First-principles data

According to Stillinger-Weber (force field), Cd$_3$S$_2$Se [P3m1, trigonal] (+1% uniaxial strain along [0001]) has a V/N of 25.9 Å3/atom. At the rSCAN level, WO3 [Pm-3m] (-0.5% biaxial strain in the (001) plane) shows a V/N of 13.6 Å3/atom. In the lab, unstrained WO3 (P21/c) shows a volume of 13.22 Å³/atom (diffraction). According to PBEsol, MgZn2O3 [P3m1] has a hole effective mass m$_h$* harmonically averaged over directions of 0.729 m_0. At the r²SCAN+D3(BJ)-ATM level, Hf2ZrSn3N8 [P1] shows an electron effective mass m* of 0.29 m_0. According to MEAM (force field), Mn$_3$Fe$_8$Co [R32, rhombohedral] (-0.75% uniaxial strain along [1-100]) has an energy relative to the unstrained structure of 0.184 meV/atom and a tension-positive uniaxial stress of -0.649 GPa. At the rVV10 level, ZrSn$_3$Se$_8$ [P$\bar{3}$m1, trigonal] (+0.75% biaxial strain in the (0001) plane) shows a calculated minimum vertical band gap of 0.543 eV. At the LDA level, a sheet of In2SeS (remark: doubtful) shows an ionization potential of 6.46 eV. According to WC, TiTaCo$_6$ [P4/mmm, tetragonal] has a net magnetic moment μ of 0.51 μ_B/atom. At the rev-vdW-DF2 level, WTa3O8 [Cm] (at 6 GPa) shows a calculated band gap of 0.00 eV. According to PBE+D3(BJ), Cu$_2$O [Pn$\bar{3}$m, cubic] (+1.5% uniaxial strain along [001], other dimensions held) (remark: without LO-TO splitting) has a highest phonon wavenumber at q = 0 (without LO–TO splitting) of 632 cm-1. Experiment gives unstrained Cu2O (Pn-3m) a highest zone-centre phonon of 79 meV (Γ4- (Γ15-) mode). According to PET-MAD-S 1.6 (machine-learned potential), In2AlPSb2 [C2/m] has a V/N of 25.9 Å3/atom. At the PBE level, MnCoPd3Cu3 [P-4m2] shows a largest atomic spin magnetic moment of 3.895 μ_B. According to GLLB-SC, rhombohedral CdTiO$_3$ has an electron effective mass m* of 1.37 m_0. According to PBEsol, fluorite-type PtAl2 [Fm-3m] has a V/N of 17.0 Å3/atom. When PtAl2 (Fm-3m) is measured, the volume is 17.20 Å³/atom (diffraction). According to PET-OMat-S (machine-learned potential), hcp Zr (+3% biaxial strain in the (10-10) plane) has a V/N of 24.1 Å3/atom. When unstrained Zr (P63/mmc) is measured, the volume is 23.28 Å³/atom (diffraction). At the PBEsol level, Hf$_3$Nb$_2$WN$_6$ [Cmmm, orthorhombic] (at 20 GPa) shows a calculated band gap of 0.00 eV. At the PW91 level, TaTiGe2Si2 [F222] (on the lattice of ZrTiGe2Si2) shows a density of states N(E) averaged over approximately E$_F$ ± 0.2 eV of 0.346 states/eV per atom. At the MACE-MPA-0 (machine-learned potential) level, PbZn$_4$Se$_5$ [Imm2, orthorhombic] shows a lowest optical-branch frequency at the BZ center (negative for an imaginary mode) of 19.27 cm-1. At the PBE level, Cd$_2$CrO$_4$ [I4/mmm, tetragonal] shows a calculated band gap of 0.00 eV. According to vdW-DF-cx, ordered Ge$_{0.5}$Sn$_{0.5}$O [Pma2, orthorhombic] has a calculated minimum vertical band gap of 2.168 eV. At the PBEsol level, PtPb [P63/mmc] (-1% biaxial strain in the (10-10) plane) shows a calculated band gap of 0.00 eV. At the PBEsol level, ordered In$_{0.5}$GaAl$_{0.5}$O$_3$ [R3, rhombohedral] (+3% uniaxial strain along [0001], other dimensions held) shows an electron effective mass m* of 0.24 m_0. According to vdW-DF-cx, fcc Ca [Fm-3m] has a density of states N(E) averaged over approximately E$_F$ ± 0.2 eV of 1.238 states/eV per atom. At the LDA level, Pt3NiGeSi3 [Pm] shows a density of states N(E) averaged over approximately E$_F$ ± 0.2 eV of 0.289 states/eV per atom.